{"compound": "ZnMg2O3", "space_group": "No. 71", "method": "PBE0@PBE", "computed band gap [eV]": 5.22}
{"compound": "ordered Ba0.5Sr0.5HfO3", "space_group": "No. 121", "method": "HSE06@PBE", "computed band gap [eV]": 5.73}
{"compound": "In2AlGaAsSb3", "space_group": "Amm2", "method": "PBE", "computed band gap [eV]": 0.00}
{"compound": "SnHfO4", "space_group": "No. 65", "system": "(100) surface, 10.2-Å-thick slab", "method": "HSE06@PBE", "computed band gap [eV]": 2.83}
{"compound": "ordered HfSTe0.25Se0.75", "space_group": "No. 8", "method": "PBE+D3(BJ)", "computed band gap [eV]": 0.25}
{"compound": "ordered In0.4Ga0.4Al0.2Sb", "space_group": "No. 160", "method": "BLYP", "computed band gap [eV]": 0.00}
{"compound": "Ag3Ni", "space_group": "No. 221", "system": "(111) surface, 4.6-Å-thick slab", "method": "PBEsol", "computed band gap [eV]": 0.00}
{"compound": "Y2O2Te (yttrium oxytelluride)", "space_group": "No. 139", "system": "(100) surface, 7.8-Å-thick slab", "method": "r2SCAN", "computed band gap [eV]": 1.12}
{"compound": "ordered GeS0.5Se0.5", "space_group": "No. 11", "system": "two-dimensional crystal, 3-layer-thick film", "method": "WC", "computed band gap [eV]": 1.05, "measured": "bulk GeS0.5Se0.5 (alloy, Pnma): band gap = 1.38 eV (polarised absorption and photoreflectance)"}
{"compound": "Ni4PtRuSi6", "space_group": "No. 121", "method": "WC", "computed band gap [eV]": 0.00}
{"compound": "ordered In0.5Al0.5P0.5Sb0.5", "space_group": "No. 156", "method": "HSE06", "computed band gap [eV]": 0.85}
{"compound": "zinc-blende aluminum antimonide", "system": "(110) surface, 13.1-Å-thick slab", "method": "PBE", "computed band gap [eV]": 0.63, "measured": "bulk AlSb (F-43m): band gap = 1.6 eV"}